Calculated properties

compound  space group  system  functional  mean atomic volume [A^3/atom]  lab value
zircon-type HfSiO₄  -  -  revTPSS  10.8  volume 10.73 Å³/atom (diffraction)
CsNaMg₂As₂  P4mm  -  PET-OMat-S (machine-learned potential)  29.8  -
BSeCl  Amm2  +1% uniaxial strain parallel to [010]  r²SCAN+D3(BJ)  24.6  -
W₃Ta₈Mo  Immm  -  hybrid DFT (HSE06)  17.1  -